r²SCAN+rVV10 predicts that gallium(III) oxide in Pbcn, No. 60 has a volume of 9.3 Å³ per atom. Measurements on Ga2O3 (C2/m) find a volume of 10.44 Å³/atom (273 K, diffraction).
r2SCAN meta-GGA gives MnAgZnIn in P4mm, No. 99 (remark: doubtful) a density of states within about 0.2 eV of the Fermi level of 0.372 states/eV per atom and a spin polarisation near the Fermi level of -36.52 %.
r²SCAN+rVV10 gives Ge2SeTe in R3m, No. 160 a volume of 26.8 Å³ per atom.
HSE06 hybrid DFT gives stannous bromide in C2/m, No. 12 (on the lattice of SnCl2) a calculated band gap of 1.88 eV. In experiments on unstrained SnBr2 (Pnma), the band gap is 3.4 eV (powder, 300 K, diffuse reflectance).
r2SCAN meta-GGA predicts that Hf4Zr in I4/m, No. 87 (on the lattice of Sc4Zr) has a resistivity times mean free path, ρλ (along c) of 11.37 10⁻¹⁶ Ω m².
GGA-PBEsol predicts that Ta2Ge in I4/mmm, No. 139 has a formation energy of -0.20 eV per atom.
HSE06 hybrid DFT gives SrNiP in P-6m2 (on the lattice of SrPtP) (remark: doubtful) a magnetic moment of 0.05 μB per atom.
r²SCAN+D3(BJ) gives tetragonal potassium hydrogen difluoride a static dielectric constant of 5.9.
mBJ predicts that Cd4HgSeTe4 in I-4 has a hole mass (harmonic mean over directions) of 0.278 m_e.
optB88-vdW predicts that RuPdGaAl in F-43m has a volume of 14.1 Å³ per atom.
N12-SX predicts that KRbNaBiF6 in F-43m, No. 216 (on the lattice of KRbNaInF6) has a calculated smallest direct gap of 6.692 eV.
HSE06 hybrid DFT predicts that NaGdSe2 in R-3m, No. 166 (-2.4% biaxial strain in the (0001) plane) has a calculated band gap of 2.14 eV.
MACE-MPA-0 (machine-learned potential) predicts that Sc2TiSiC in P4/mmm has an elastic constant C44 of 71.88 GPa, a Poisson's ratio (Hill average) of 0.225, a longitudinal speed of sound in a polycrystal of 7.684 km/s, a transverse speed of sound in a polycrystal of 4.580 km/s and an elastic Debye temperature of 597.2 K.
HSE06 hybrid DFT predicts that BaLaAuS3 in Cmcm, No. 63 has a calculated smallest direct gap of 2.710 eV.
MACE-MPA-0 (machine-learned potential) predicts that RhNiAl2 in Cmmm, No. 65 has a lowest optical phonon at the zone centre (negative if imaginary) of 138.4 cm⁻¹.
r2SCAN meta-GGA predicts that AlB3P2Sb2 in Cmm2, No. 35 (at 6 GPa) (remark: without LO-TO splitting) has a highest zone-center phonon of 656 cm⁻¹.
r2SCAN meta-GGA predicts that BaCaAu2Bi2 in P-3m1, No. 164 has a volume of 29.8 Å³ per atom.
HSE06 hybrid DFT predicts that InGaAsBi in P-4m2, No. 115 (on the lattice of InGaAsSb) has a lowest optical phonon at the zone centre (negative if imaginary) of 27.63 cm⁻¹.
PBE0 predicts that stannite Cu2HgGeS4 in I-42m, No. 121 (-2.25% uniaxial strain along [110]) has a volume of 20.0 Å³ per atom. When unstrained Cu2HgGeS4 (I-42m) is measured, the volume is 19.84 Å³/atom (diffraction).
PET-MAD-S 1.6 (machine-learned potential) gives Mg4S2SeTe in P4mm, No. 99 (remark: without LO-TO splitting) a highest zone-center phonon of 333 cm⁻¹.
GGA-PBEsol predicts that MgHg2ZnO4 in Cm has a formation energy of -1.13 eV per atom.
SevenNet-l3i5+D3(BJ) (machine-learned potential) predicts that Cu2GaBTe4 in I-4, No. 82 (-1% uniaxial strain along [100]) has an energy relative to the unstrained cell of 0.301 meV/atom and a uniaxial stress, positive in tension of -0.379 GPa.
DFT-LDA predicts that CaY3Pt4Zn2 in C2, No. 5 has a density of states within about 0.2 eV of the Fermi level of 0.581 states/eV per atom.
PBEsol+D3(BJ) predicts that AuInSTe in I212121 (remark: doubtful: it relaxed to a cell whose proportions differ from the given one's by over 8%) has a volume of 26.8 Å³ per atom.
GGA-PBEsol gives Al3Ga5C2O8 in P1, No. 1 a bulk modulus of 118 GPa.
r²SCAN+rVV10 predicts that HfNi6Al in P-6m2, No. 187 has a formation energy of -0.39 eV per atom.
GGA-PBEsol predicts that LuInGa in P-6m2, No. 187 has a transverse speed of sound in a polycrystal of 1.968 km/s and an elastic Debye temperature of 236.9 K.
DD-PBE0 gives boron nitride in Fmm2, No. 42 (+5.4% shear strain between [001] and [010]) a calculated band gap of 5.54 eV. In experiments on unstrained BN (hexagonal, P63/mmc), the band gap is 6.0 eV.
r2SCAN meta-GGA predicts that Cs3ReO4 in I-42m, No. 121 has a volume of 24.0 Å³ per atom.
r2SCAN meta-GGA gives MgZr4Ag in P4/mmm, No. 123 a resistivity from phonons at 300 K (in the basal plane) of 56.75 μΩ cm, a resistivity from phonons at 300 K (along c) of 48.40 μΩ cm and an electrons' mean free path at 300 K of 4.192 nm.
GGA-PBEsol predicts that PbCd4Se5 in Imm2, No. 44 (+3.6% shear strain between [100] and [010]) has a lowest optical phonon at the zone centre (negative if imaginary) of 16.75 cm⁻¹.
r2SCAN meta-GGA gives Ca3In2As4 in C2/m, No. 12 a highest zone-centre vibration of the computed cell of 231.8 cm⁻¹.